Calculated properties

HSE12s predicts that Au₃CuIn in P3m1 has a calculated energy gap of 0.00 eV.

LDA gives a sheet of BSe an ionization potential (IP) of 5.79 eV.

PBEsol predicts that B₃CoTi in Cmcm has a volume per atom of 8.1 Å³/atom.

PBEsol gives Hf₂Nb₄ScZr in Cmm2 (superlattice period 2 + 2) a volume per atom of 19.6 Å³/atom.

PBEsol gives TiGaRuIr in R-3m (2 + 2 superlattice) a calculated energy gap of 0.33 eV.

HSE06 predicts that BCuHg₂S₄ in I4̄ has an absorption edge at α = 10 μm⁻¹ of 2.320 eV, a 589 nm reflectivity of 27.94 %, a n at 589 nm of 3.199, an imaginary part of the refractive index at 589 nm of 0.356, a n at 193 nm of 2.363 and an imaginary part of the refractive index at 193 nm of 1.542.

r²SCAN predicts that YLuGe2 in Pbcm (2 + 2 superlattice) has a calculated density of 7.773 g/cm³, an average nearest-neighbor distance of 2.795 Å, a unit-cell edge length a of 8.414 Å, a unit cell dimension b of 10.60 Å, a unit-cell edge length c of 3.921 Å and a mean Y–neighbor distance (7 nearest neighbors) of 3.026 Å.

PBEsol+DMFT gives Ga₂LaMn₂Sm in P4mm (superlattice period 1 + 1) a maximum long-time d-shell magnetic moment in the paramagnetic phase of 3.007 μ_B and a max. d-shell μ_inst of 3.310 μ_B.

PET-OMAD-S (machine-learned potential) predicts that AgAuIn₄ in P6̄m2 (superlattice period 1 + 1) has a Voigt–Reuss–Hill shear modulus of 12.38 GPa, a VRH-averaged elastic modulus E of 34.61 GPa, a maximum phonon frequency at Γ (simulation cell) of 156.7 cm-1, a ν (Hill average) of 0.398, a longitudinal wave speed c_L in a polycrystal of 2.771 km/s and a speed of sound (shear waves, polycrystal) of 1.139 km/s.

SevenNet-0 (machine-learned potential) predicts that GaSi₂Y in P4/mmm (remark: doubtful: it relaxed to a cell whose proportions differ from the given one's by over 8%) has a ΔE_f of -0.36 eV/atom.

RPA@r²SCAN gives CoIrMo₂ in P4/mmm a ΔE_f of -0.10 eV/atom.

PBEsol gives CuNi in P3̄m1 (superlattice period 4 + 4) an average DOS within approximately ±0.4 eV of the Fermi level of 1.016 states/eV per atom, a spin polarization around the Fermi energy of -49.47 % and a maximum local spin moment of 0.639 μ_B.

PBEsol gives hcp In in P63/mmc a volume per atom of 25.8 Å³/atom. Experimentally, In (I4/mmm) has a volume of 26.14 Å³/atom (diffraction).

HSE12s gives an isolated sheet of silicon disulfide (parallel-stacked bilayer, S on top of S) a calculated smallest valence-to-conduction band gap at the same k-point of 2.900 eV.

PBEsol gives Cu2TlInSe4 in I-4 (1 + 1 superlattice) an average DOS within approximately ±0.4 eV of the Fermi level of 0.161 states/eV per atom.

rev-vdW-DF2 gives Br₃Cl₃HfTi in P31m (superlattice period 3 + 3) (remark: doubtful) a ΔE_f of -1.72 eV/atom.